How well do first-principles methods describe Ba2IrO4 (I4/mmm)?

### Lattice constant a
| source | value | notes |
|---|---|---|
| lab | 4.03 Å | K2NiF4-type layered perovskite, tetragonal |
| DFT (PBEsol) | 3.993 Å | calculated |
| DFT-LDA | 3.946 Å | calculated |
| r2SCAN meta-GGA | 4.011 Å | calculated |

### Lattice constant c
| source | value | notes |
|---|---|---|
| lab | 13.333 Å | K2NiF4-type layered perovskite, tetragonal |
| DFT-LDA | 13.06 Å | calculated |
| r2SCAN meta-GGA | 13.35 Å | calculated |
| DFT (PBEsol) | 13.19 Å | calculated |